1. rhombohedral SnSTe (R3m, rhombohedral): r²SCAN+D3(BJ) volume 26.7 Å³/atom
2. rhombohedral Al2PAs (R3m, rhombohedral), -1% biaxial strain in the (0001) plane: GFN1-xTB (tight binding) volume 21.1 Å³/atom
3. GeSi2N4 (R3m), at 8 GPa: MACE-MPA-0 (machine-learned potential) volume 8.7 Å³/atom
4. cubic Eu3Ni4In4 (I-43m, cubic): GGA-PBEsol volume 21.0 Å³/atom
5. monoclinic W5Mo3 (P2, monoclinic), at 12 GPa: GGA-PBE volume 15.4 Å³/atom
6. Pb6Sn2Se3Te5 (Amm2), -0.5% biaxial strain in the (001) plane: GFN1-xTB (tight binding) volume 27.1 Å³/atom
7. tetragonal K3ScF2Cl4 (I4/mmm, tetragonal): PET-MAD-S 1.6 (machine-learned potential) volume 35.8 Å³/atom
8. orthorhombic TiCoIrAl (Pmmm, orthorhombic): revPBE volume 13.8 Å³/atom
9. SiC (Imm2): r2SCAN meta-GGA volume 10.7 Å³/atom; vs experimental value: SiC (R3m): volume 10.35 Å³/atom (diffraction)
10. hexagonal SrHfCu10 (P6/mmm, hexagonal), +1.5% biaxial strain in the (10-10) plane: GGA-PBEsol volume 14.4 Å³/atom
11. Fe3GaBi (R-3m), +0.8% biaxial strain in the (0001) plane: GGA-PBE volume 15.6 Å³/atom
12. trigonal Si2CGe (P3m1, trigonal), -2.4% uniaxial strain along [0001]: LAK volume 15.4 Å³/atom
13. rhombohedral ScGaN2 (R-3m, rhombohedral): SevenNet-l3i5 (machine-learned potential) volume 10.7 Å³/atom
14. hexagonal TiMoN2 (P-6m2, hexagonal): GGA-PBE volume 9.8 Å³/atom
15. trigonal Ti2NbCu3 (P3m1, trigonal), at 15 GPa: GGA-PBEsol volume 12.9 Å³/atom
16. rhombohedral CdZn3SSe3 (R3m, rhombohedral), -2% uniaxial strain along [1-100]: Stillinger-Weber (force field) volume 23.1 Å³/atom
17. příbramite (CuSbSe2) (Pnma), -3% biaxial strain in the (010) plane: PW91 volume 23.9 Å³/atom
18. rhombohedral ScInN2 (R-3m, rhombohedral): MACE-MPA-0+D3(BJ) (machine-learned potential) volume 11.8 Å³/atom
19. Ba2SnTiO6 (P4/mmm), -1% biaxial strain in the (110) plane: rigid-ion Morse (force field) volume 13.3 Å³/atom
20. tetragonal CoNi4Al5 (P4/mmm, tetragonal): EAM (force field) volume 11.4 Å³/atom
21. orthorhombic WRe7 (Pmmm, orthorhombic), -1.5% uniaxial strain along [100]: SevenNet-0 (machine-learned potential) volume 15.1 Å³/atom
22. rhombohedral HgAlO2 (R-3m, rhombohedral): SevenNet-l3i5 (machine-learned potential) volume 11.9 Å³/atom
23. tetragonal HfZrSe4 (I-4m2, tetragonal): GGA-PBEsol volume 25.3 Å³/atom
24. trigonal In2GaAsSb2 (P3m1, trigonal): GGA-PBE volume 32.3 Å³/atom